r²SCAN predicts that K3AgCr2O8 (P-3m1) has a theoretical E_g of 2.44 eV. PBE gives a neutral vacancy on the oxygen sublattice (site 1 of 4) in ordered Sr0.5Ca0.5CO3 (Pmc2_1) (40-atom cell) an average outward relaxation of the first-neighbor shell around the defect of -0.408 Å and a maximum host-atom displacement of 0.773 Å. TPSS predicts that ordered Zn2Sn0.5Si0.5O4 (I-4) has a theoretical widest band gap in the vicinity of the Fermi level of 1.903 eV and a theoretical occupied-unoccupied gap of 1.903 eV. PBE gives substitutional copper on the nickel site in LuNi2B2C (I4/mmm) (25% Cu) a cell parameter a of 3.472 Å, a c-axis lattice parameter of 10.72 Å, an average bond length at the dopant site (4 nearest neighbors) of 2.166 Å and a volume change per atom of 1.638 %. MACE-MPA-0 (machine-learned potential) gives a neutral vacancy on the lead sublattice in B1 PbTe (32-atom cell, Te-rich) an energy of formation of 0.79 eV. r2SCAN+rVV10 predicts that ZnInGaTe4 (I-4) (remark: doubtful) has an electron effective mass of 0.13 m_0. PBE gives Si3Ge2Sn (P3m1) an atomic volume of 23.9 Å³ per atom. MACE-MPA-0 (machine-learned potential) predicts that zinc-blende AlP (F-43m) has an atomic volume of 20.7 Å³ per atom. Experiment gives undoped Si (Fd-3m) a band gap of 1.1 eV (bulk). SCAN predicts that a neutral Cu interstitial in diamond cubic Si (Fd-3m) (32-atom cell) has a theoretical widest band gap in the vicinity of the Fermi level of 0.275 eV and a theoretical occupied-unoccupied gap of 0.000 eV. optB88-vdW predicts that Pt substituting for Ru (site 4 of 7) in Ru5Rh (Pmm2) (10% Pt) has a near-Fermi-level density of states (DOS, window half-width ≈ 0.4 eV) of 1.034 states/eV per atom. MACE-MPA-0+D3(BJ) (machine-learned potential) gives an ultrathin sheet of CdI2-type HfSe2 (1 layer) a cleavage energy E_cl of 0.44 J/m2. PBE gives a neutral vacancy on the silicon sublattice in stishovite (SiO2) (P4_2/mnm) (48-atom cell) an average outward relaxation of the first-neighbor shell around the defect of 0.128 Å and a maximum host-atom displacement of 0.157 Å. PBEsol gives ordered KCl0.6Br0.4 (Immm) a Hill shear modulus of 9.38 GPa and an aggregate Young's modulus Y (VRH) of 23.94 GPa. PET-OMat-S (machine-learned potential) gives CoPdPtNi (Pm) a ΔE_f of -0.04 eV/atom. r²SCAN predicts that O substituting for F in rhombohedral FeF3 (R-3c) (1 in 24) (remark: not the ground state) has a net spin magnetic moment per cell of 39 μB and a largest atomic spin magnetic moment of 4.327 μB. Experiment gives TaC (Fm-3m) a volume of 11.04 Å³/atom (diffraction). MACE-MPA-0 (machine-learned potential) predicts that rock salt TaC (Fm-3m) has an atomic volume of 11.2 Å³ per atom. PBEsol predicts that a neutral Ge vacancy in BaSrGe2O6 (P4/mmm) (40-atom cell) has an average outward relaxation of the first-neighbor shell around the defect of 0.202 Å and a maximum host-atom displacement of 0.290 Å. r²SCAN predicts that ordered Zr0.5Ti0.5Si2 (P2/c) has a minimum nearest-neighbour distance of 2.520 Å. HSE06@PBE predicts that ordered Mg0.5Cd0.5Sn0.5Si0.5O3 (R3) has a theoretical widest band gap in the vicinity of the Fermi level of 4.164 eV and a theoretical occupied-unoccupied gap of 4.164 eV. r2SCAN+D3(BJ) gives the In2GaAs2Sb(010) surface (Imm2) (12.9 Å film) an ionization energy of 4.75 eV. HSE06@PBE predicts that an ultrathin sheet of MgPb3I8 (P2/m) (1 layer) has a theoretical E_g of 3.34 eV. PBEsol predicts that the (111) surface of Cs2TiCl6 (Fm-3m) (11.8 Å film) has a surface energy γ of 0.07 J/m2. PBEsol gives the Co2AlSi2(0001) surface (P-3m1) (4.6 Å film) a work function Φ of 5.13 eV. LDA predicts that the tetragonal AgGaS2(110) surface (6.0 Å film) (remark: doubtful: it includes the strain energy of another functional's geometry) has a surface energy γ of 0.56 J/m2.